DFT results

crystal & symmetry & system & method & remark & E$_{f}$ [eV/atom] & experiment \\
\hline
monoclinic Pt$_{3}$Ir$_{5}$Si$_{8}$ & Cm, #8 & - & DFT-LDA & doubtful: it includes the strain energy of another functional's geometry & -0.77 & - \\
trigonal GeY$_{2}$Sb$_{2}$Te$_{7}$ & P3m1, #156 & - & rVV10 & doubtful: it includes the strain energy of another functional's geometry & -0.62 & - \\
monoclinic Mo$_{3}$Ag & P2/m, #10 & - & DFT (PBEsol) & - & 0.36 & - \\
rhombohedral TaNb$_{2}$TiC$_{3}$ & R3m, #160 & - & MACE-MPA-0 (machine-learned potential) & - & -0.62 & - \\
tetragonal TiReFeRh & P4mm, #99 & - & DFT-LDA & - & -0.11 & - \\
KLaAl2Ge2 & Pmm2 & - & DFT-LDA & doubtful: it includes the strain energy of another functional's geometry & -0.34 & - \\
orthorhombic IrCo$_{3}$ & Cmmm, #65 & - & TPSS & doubtful: it includes the strain energy of another functional's geometry & 0.06 & - \\
Ta2W3VC6 & Cm & - & DFT (PBE) & doubtful: it includes the strain energy of another functional's geometry & -0.18 & - \\
monoclinic Mg$_{2}$GeSiO$_{6}$ & Cc, #9 & - & WC & doubtful: it includes the strain energy of another functional's geometry & -2.53 & - \\
tetragonal Ir$_{2}$RhAl$_{3}$ & P4/mmm, #123 & - & DFT (PBE) & - & -0.99 & - \\
orthorhombic SiO$_{2}$ (silica) & Cmcm, #63 & - & r2SCAN meta-GGA & doubtful: it includes the strain energy of another functional's geometry & -2.91 & SiO2 (phase not stated): formation enthalpy = -910.9 kJ/mol (298.15 K, solid) \\
tetragonal MgCu$_{2}$ & I4/mmm, #139 & - & PET-OMat-S (machine-learned potential) & - & -0.06 & MgCu2 (Fd-3m): formation enthalpy = -34.79 kJ/mol (powder, solution calorimetry in liquid aluminium) \\
trigonal GeSiCSn & P3m1, #156 & - & DFT (PBE) & - & 0.44 & - \\
Sc4Ga3N7 & Cm & - & DFT (PBEsol) & - & -1.22 & - \\
trigonal MnSnNSb & P3m1, #156 & - & r2SCAN meta-GGA & doubtful: it includes the strain energy of another functional's geometry & 0.19 & - \\
cubic Zr$_{6}$NiZn & Pm$\bar{3}$, #200 & - & SevenNet-0 (machine-learned potential) & - & -0.10 & - \\
trigonal Cr$_{2}$WMoN$_{4}$ & P3m1, #156 & P3m1 configuration, 4% heteroatomic pairs & r2SCAN+rVV10 & doubtful: it includes the strain energy of another functional's geometry & -0.48 & - \\
orthorhombic LuZrTaV & Pmm2, #25 & - & DFT (PBEsol) & - & 0.38 & - \\
trigonal MoReS$_{2}$Te$_{2}$ & P3m1, #156 & - & PBE+D3(BJ) & - & -0.33 & - \\
BaTaSbO6 & F-43m & - & LAK & - & -2.67 & - \\
InCu7O4 & P2/m & - & MACE-MPA-0 (machine-learned potential) & - & -0.50 & - \\
monoclinic Ru$_{2}$Pt$_{2}$GeSi$_{3}$ & Pm, #6 & - & rSCAN & doubtful: it includes the strain energy of another functional's geometry & -0.60 & - \\
tetragonal LaAlSi & I4$_{1}$md, #109 & - & DFT-LDA & doubtful: it includes the strain energy of another functional's geometry & -0.69 & - \\
GeSi5C6 & P3m1 & - & r2SCAN+rVV10 & - & -0.24 & - \\